DFT results

crystal, symmetry, case, method, remark, result, observed
CdSnO3, C2/m, -2% biaxial strain in the (001) plane, DFT (r2SCAN), -, volume per atom 13.0 A^3/atom, -
Au, Fm-3m, -, DFT-PBEsol, -, elastic constant C44 35.26 GPa; ν_VRH 0.435; polycrystalline longitudinal elastic wave velocity vl 3.285 km/s; isotropic aggregate VS 1.111 km/s; Debye temperature ΘD from the average sound velocity 146.4 K, "C44 = 41.95 GPa (single crystal, 293 K, adiabatic), Poisson's ratio = 0.42, longitudinal speed of sound = 3.251 km/s, transverse speed of sound = 1.2 km/s (approximate), Debye temperature = 178 K (fcc, 298 K, calorimetric)"
In2AlNSb2, Cm, -, SevenNet-0 (machine-learned potential), doubtful: it relaxed to a cell whose proportions differ from the given one's by over 8%, G_VRH 8.30 GPa; Hill-averaged Young's modulus 23.48 GPa, -
Zn6GaAl3O12, "Cm, No. 8", +2% [001] uniaxial strain, DFT-PBE, -, volume per atom 11.1 A^3/atom, -
Ge3Si3N8, "P-6, No. 174", -, DFT-PBE, doubtful, directional harmonic mean hole mass ⟨1/mh*⟩⁻¹ 4.447 m0, -
PbSn3O4, Cm, -, DFT (LDA), -, CBM effective mass 0.27 m0, -
Hg5S4Se, I-4m2, -, PET-OMAD-S (machine-learned potential), -, bulk modulus 56 GPa, -
YIn3, "Pm-3m, No. 221", at 10 GPa, DFT-PBEsol, -, minimum optical phonon frequency ω_min at the Γ point (imaginary modes negative) 116.7 cm⁻¹, -
TaNbN2, "Imm2, No. 44", -, PET-MAD-S 1.6 (machine-learned potential), -, ΔHf -1.34 eV per atom, -
WC-type NbN, -, -, DFT-PBEsol, -, lattice parameter a 2.929 Å; cell parameter along the c axis 2.851 Å; crystal density 8.380 g/cm3; average nearest-neighbor distance 2.212 Å; minimum distance from N to its nearest neighbors 2.212 Å; maximum distance from N to its first-shell neighbors 2.212 Å, "a = 2.95, c = 2.772 Å (WC type, N-deficient, NbN0.80-NbN0.90); NbN (fcc, Fm-3m): density = 8.47 g/cm³"
Sb4S3Te3, "C2/m, No. 12", "(001) biaxial strain, ε = +2%", PBE+D3(BJ), -, E_strain 4.139 meV atom⁻¹; mean in-plane stress (negative in compression) 1.151 GPa, -
ZnHgSeTe, "Pmm2, No. 25", "(001) biaxial strain, ε = +4.5%", DFT (LDA), -, volume per atom 28.2 A^3/atom, -